Calculated properties

compound & space group & system & experiment & method & remark & result \\
\hline
Sn2OS & P-4m2 & - & - & rev-vdW-DF2 & - & cell volume per atom 22.1 Å³ per atom \\
Ag$_2$SO$_4$ & Fddd & cell parameters taken from Na$_2$SO$_4$ & unstrained Ag2SO4 (Fddd): refractive index = 1.758 & PBEsol & doubtful & mean high-frequency relative permittivity 3.827; long-wavelength index of refraction (isotropic average) 1.956 \\
SnSi2Ge3 & Imm2 & - & - & PBEsol & doubtful: the gap is so narrow that the bands may be inverted & electron band mass 0.26 m0 \\
potarite (PdHg) & - & - & - & r2SCAN & - & N(E) within ~0.2 eV of E$_F$ 0.261 states/eV per atom; average Fermi velocity 10.04 10⁵ m/s \\
beta-quartz SiO$_2$ & - & - & SiO2 (P42/mnm): optical gap = 8.75 eV (single crystal, 290 K, optical absorption threshold) & PBEsol & - & calculated smallest direct gap 5.654 eV \\
cubic perovskite BaTiO$_3$ & - & (110) plane strained biaxially by -4.5% & unstrained BaTiO3 (Pm-3m): band gap = 3.41 eV (thermal gap from high-temperature equilibrium conductivity (above 600 C), conductivity minimum vs PO2) & PBE & - & calculated electronic band gap 1.60 eV \\
Mo$_3$WS$_8$ & Pmm2 & - & - & vdW-DF-C09 & - & formation energy per atom -1.25 eV per atom \\
SnGeS2 & Cm & +0.75% biaxial strain in the (001) plane & - & LDA & - & cell volume per atom 21.1 Å³ per atom \\
In4Te3 & R-3m & - & In4Te3 (Pnnm): volume = 31.62 Å³/atom (diffraction) & PBE+D3(BJ) & - & cell volume per atom 29.9 Å³ per atom \\
SrHgPI & Pmm2 & - & - & PBE & doubtful & mean high-frequency relative permittivity 7.269; long-wavelength index of refraction (isotropic average) 2.696 \\
Ta$_3$NbC$_4$ & Cmmm & (001) plane strained biaxially by +3% & - & PBEsol & - & distance from niobium to the furthest atom in its first coordination sphere 2.297 Å; ε$_⊥$ (normal to the (001) plane) -1.843 % \\
Ta$_2$NbPN$_2$ & Pm & - & - & revTPSS & doubtful: it includes the strain energy of another functional's geometry & formation energy per atom -0.82 eV per atom \\
Ca3Ni4Ga4 & I-43m & - & - & PBE & - & total magnetic moment per atom 0.00 μ_B/atom \\
MnB$_2$ & P6/mmm & - & Debye temperature = 630 K (calorimetric, low temperature, acoustic modes only convention, low-temperature heat capacity) & PBE & not the ground state & polycrystalline longitudinal elastic wave velocity v$_l$ 9.393 km/s; polycrystalline transverse sound velocity 5.564 km/s; θ$_D$ from elastic constants 935.5 K \\
HfSn$_3$Se$_6$S$_2$ & - & isolated sheet, +0.75% equibiaxial in-plane strain & - & r2SCAN & - & electron band mass 0.30 m0 \\
NiGa$_2$Se$_4$ & I-42m & - & - & PET-OMat-S (machine-learned potential) & - & cell volume per atom 24.2 Å³ per atom \\
marcasite-type FeSe2 & Pnnm & - & volume = 16.52 Å³/atom (198 K, diffraction) & SevenNet-l3i5 (machine-learned potential) & - & cell volume per atom 16.7 Å³ per atom \\
B$_2$Te$_3$ & R-3c & - & - & vdW-DF & without LO-TO splitting & top zone-centre optical mode 622 cm^-1 \\
Hf$_2$Zr$_3$O$_{10}$ & R-3m & 7.5 GPa & - & PBE & - & cell volume per atom 10.7 Å³ per atom \\
Zn$_2$AsI & R3m & - & - & HSE06+D3(BJ) & - & calculated smallest direct gap 1.184 eV \\
Na$_2$GeO$_2$ & P2$_1$2$_1$2$_1$ & - & - & PBEsol & - & calculated electronic band gap 2.65 eV \\
PdNiSi$_2$ & Pmn2$_1$ & (010) plane strained biaxially by -1% & - & PBE & - & cell volume per atom 13.6 Å³ per atom \\
BaCoSO & Cmcm & +0.75% [010] uniaxial strain & unstrained BaCoSO (orthorhombic, BaZnSO type, Cmcm): ordered moment = 2.75 μB (for Co, neutron powder diffraction) & PBEsol & - & N(E) within ~0.2 eV of E$_F$ 0.640 states/eV per atom; largest local spin magnetic moment μ$_{spin}$ 2.199 μ_B; E(ε) − E(0) 0.216 meV/atom; uniaxial stress σ (positive in tension) 0.516 GPa \\
Co3Ni3Cd2N2 & Pmmm & - & - & PBEsol & - & N(E) within ~0.2 eV of E$_F$ 0.839 states/eV per atom; spin polarization near the Fermi level -35.26 %; largest local spin magnetic moment μ$_{spin}$ 0.902 μ_B \\
Cd2ZnTe3 & Imm2 & -2% biaxial strain in the (010) plane & - & PET-MAD-S 1.6 (machine-learned potential) & - & cell volume per atom 32.1 Å³ per atom \\
Sb$_3$AsSe$_3$ & R3m & - & - & PBE+D3 & doubtful & electron band mass 0.76 m0 \\
Zn$_6$MoWN$_8$ & Pm & - & - & r2SCAN & - & electron band mass 1.50 m0 \\
SrNbAsS$_6$ & P312 & - & - & SevenNet-0 (machine-learned potential) & - & B$_0$ 41 GPa \\
ReAsF & P-6m2 & 1.5 GPa & - & optB86b-vdW & - & cell volume per atom 14.6 Å³ per atom \\
Mg4ZrGeO8 & C2/m & - & - & PBEsol & - & D$_{calc}$ 4.150 g/cm^3; nearest-neighbor distance averaged over all atoms 1.960 Å; lattice constant a 10.46 Å; unit cell dimension b 5.994 Å; lattice parameter c 6.097 Å; lattice angle β of the conventional cell 125.5 deg \\
ZnSnPBi & Pmm2 & - & - & MACE-MPA-0 (machine-learned potential) & - & cell volume per atom 28.6 Å³ per atom \\
In$_2$AlSb$_3$ & I-4m2 & (001) plane strained biaxially by +0.5% & - & PBEsol & without LO-TO splitting & top zone-centre optical mode 302 cm^-1 \\